Computed values

Experimentally, Al0.5In0.5P (alloy, F-43m) has a smallest direct gap of 2.61 eV (film, 6e+17 carriers per cm³, p-type cladding layer in laser structure, photoreflectance). orthorhombic InAlP2 (space group Pmn21, No. 31) was studied in DFT-HSE06, where its calculated direct band gap equals 2.26 eV.
cubic Mg2Mn3O8 (space group P4332, No. 212) was studied in DFT-HSE06, where its calculated direct band gap equals 3.69 eV and its density ρ equals 4.11 g/cc.
Measurements on Ba2ScTaO6 (Fm-3m) find a band gap of 4.66 eV (powder, diffuse reflectance). Within DFT-HSE06, cubic double perovskite Ba2ScTaO6 is found to have a calculated direct band gap of 4.70 eV, a density ρ of 7.13 g/cc and a decomposition energy ΔEd (compound minus competing phases) of -88 meV atom⁻¹.
monoclinic Rb3Hf2I7 (space group C2/c, No. 15) was studied in DFT-HSE06, where its calculated direct band gap equals 1.27 eV.
Within DFT-HSE06, trigonal KAc2SbTe2 (space group P-3m1, No. 164) is found to have a calculated direct band gap of 1.80 eV and a bandgap calculated with spin–orbit coupling (SOC) of 1.06 eV.
Within DFT-HSE06, trigonal Lu2O2Se (space group P-3m1, No. 164) is found to have a calculated direct band gap of 3.11 eV and a bandgap calculated with spin–orbit coupling (SOC) of 2.86 eV.
orthorhombic AcRuO3 (space group Pnma, No. 62) was studied in r2SCAN+U, where its calculated direct band gap equals 1.37 eV.
rhombohedral PbIn15O24 (space group R-3, No. 148) was studied in DFT-HSE06, where its calculated direct band gap equals 1.35 eV, its bandgap calculated with spin–orbit coupling (SOC) equals 0.88 eV, its density ρ equals 7.27 g/cc and its decomposition energy ΔEd (compound minus competing phases) equals 19 meV atom⁻¹.
Within DFT-HSE06, tetragonal Bi2O2Se (space group I4/mmm, No. 139) is found to have a calculated direct band gap of 2.20 eV.
In experiments on MgSe (zinc blende, F-43m), the band gap is 4.05 eV (300 K). In experiments on MgSe (zincblende, F-43m), the band gap is 4.0 eV. cubic MgSe (space group Pm-3n, No. 223) was studied in DFT-HSE06, where its calculated direct band gap equals 3.36 eV and its bandgap calculated with spin–orbit coupling (SOC) equals 3.31 eV.
monoclinic LaAsO3 (space group P21/m, No. 11) was studied in DFT-HSE06, where its calculated direct band gap equals 3.97 eV, its bandgap calculated with spin–orbit coupling (SOC) equals 3.97 eV, its density ρ equals 6.16 g/cc and its decomposition energy ΔEd (compound minus competing phases) equals 13 meV atom⁻¹.
In experiments on LaP (Fm-3m), the density is 5.22 g/cm³. Within DFT-HSE06, NaCl-type LaP is found to have a calculated direct band gap of 0.50 eV and a density ρ of 5.09 g/cc.
Within HSE06+D3, monoclinic Zn9O8(OH)F (space group P21, No. 4) is found to have a calculated direct band gap of 2.62 eV, a density ρ of 5.50 g/cc and a decomposition energy ΔEd (compound minus competing phases) of 33 meV atom⁻¹.
rhombohedral CaCN2 (space group R-3m, No. 166) was studied in DFT-r2SCAN, where its calculated direct band gap equals 4.84 eV.
cubic EuF2 was studied in DFT-HSE06, where its calculated direct band gap equals 2.51 eV.
ThTi2O6 (space group C2/m) was studied in DFT-HSE06, where its calculated direct band gap equals 4.95 eV.